First-principles data

At the r2SCAN level, tetragonal Fe3Ni12Rh (P4/mmm, no. 123) shows an elastic shear modulus of 100 GPa and an elastic modulus of 260 GPa.

At the RPBE level, a (112)-oriented surface of tetragonal Zr8N5 (P-4m2, no. 115) (slab: large) shows a CO adsorption energy (RPBE) of -2.954 eV.

According to HSE06, orthorhombic Ba3Al2P4 (Pnma, no. 62) has a calculated energy gap of 2.0 eV.

At the learned potential, on a structure that it relaxed and DFT didn't level, a (0001)-oriented surface of rhombohedral Li2BaZn (R3m, no. 160) (slab: large) shows a hydrogen adsorption energy predicted by a machine-learning interatomic potential on a structure optimised by the potential rather than by DFT of -0.553 eV, a MLIP adsorption energy of CO at the MLIP-relaxed geometry, without DFT relaxation of -0.91 eV and a MLIP adsorption energy of H relative to that of CO (MLIP-relaxed structure, no DFT relaxation) of 0.35 eV.

According to r2SCAN, Cu2MgSiSe2S2 (C2) has a formation energy of the most stable exchange antisite pair of 0.36 eV.

According to r2SCAN, tetragonal MnAl2Si (P42/mnm, no. 136) has a net magnetization of 0.0 μB per atom.

According to DD-r2SCANH with spin-orbit coupling, monoclinic Hg2O(NO3) (P21/c, no. 14) has an E_g^dir − E_g (DD-r2SCANH) of 0.00 eV.

At the r2SCAN level, the (100) surface of CaMg4Au2 (P42/mnm) shows a surface formation energy of 0.8 J m-2.

At the r2SCAN level, orthorhombic Sr23LuZr4O32 (Cmmm, no. 65) shows a cell volume per atom of 17 Å³/atom.

According to a hybrid's calculation of manganese's light (HSE06 ΔSCF on r2SCAN+U's structure, scaled to measurement), rhombohedral ordered Mg0.5Cd0.5Br2 (R-3m, no. 166) (ion: Mn2+) has a luminescence energy of divalent manganese of 1.887 eV.

According to r2SCAN, tetragonal LaCrAsO (P4/nmm, no. 129) has an elastic shear modulus of 36 GPa and an elastic modulus of 95 GPa.

At the r2SCAN+rVV10 level, orthorhombic Ca3PbSe4 (Pmmm, no. 47) shows an elastic shear modulus of 34 GPa and an elastic modulus of 84 GPa.

According to the study of doping limits (r2SCAN, against HSE06's band edges), stannite Cu2HgSnSe4 has a p-type doping limit relative to the valence band maximum of 0.16 eV and an n-type pinning energy below the CBM of -0.35 eV.

According to r2SCAN, a (110)-oriented surface of tetragonal AgCuCdSiS4 (I-4, no. 82) has a surface formation energy of 0.6 J m-2.

At the r2SCAN level, a (100)-oriented surface of tetragonal CdSb2O6 (P42/mnm, no. 136) shows an ionisation energy of 8.3 eV.

At the PBE0 level, rhombohedral Sr24Ca7NiO32 (R3m, no. 160) shows a cell volume per atom of 16 Å³/atom.

At the r2SCAN level, a (001)-oriented surface of tetragonal Ta4MoC4 (I4/m, no. 87) shows a WF of 3.7 eV.

At the r2SCAN+rVV10 level, orthorhombic ThSc2Co (Pnma, no. 62) shows an enthalpy of formation of -0.1 eV per atom.

According to an optimally tuned hybrid with spin-orbit coupling, tetragonal BeCdSi2P4 (I-4, no. 82) has a calculated energy gap of 2.1 eV.

At the r2SCAN+rVV10 level, cubic K6OTe2 (Fm-3m, no. 225) shows a cell volume per atom of 33 Å³/atom.

According to HSE06, as a correction to r2SCAN+rVV10, a (102)-oriented surface of tetragonal ordered ZnTe0.25Se0.5S0.25 (I-4, no. 82) has a HSE06 ionization potential of the most stable surface of 6.12 eV and an EA (HSE06) of 3.70 eV.

At the r2SCAN, harmonic level, cubic Y3AlN (Pm-3m, no. 221) shows a softest optical mode frequency at the Γ point (r2SCAN, negative for an unstable mode) of 143 1/cm, a r2SCAN frequency of the highest-lying Γ phonon before the LO-TO correction of 423 1/cm, a lowest r2SCAN vibrational frequency among modes that double the unit cell (negative for an imaginary mode) of 51 1/cm, a frequency of the leading phonon instability in r²SCAN (negative, 0 if no mode is unstable) of 0 1/cm, an upper limit of the r2SCAN phonon spectrum of 467 1/cm and a mean vibrational frequency from the r²SCAN functional of 212 1/cm.

According to RPBE, the (121) surface of BaAu3In3 (Pmmn) has an E_ad of N using RPBE of 1.46 eV.

At the HSE06 level, MgS (F-43m) shows a calculated minimum vertical gap between the valence and conduction bands of 4.53 eV.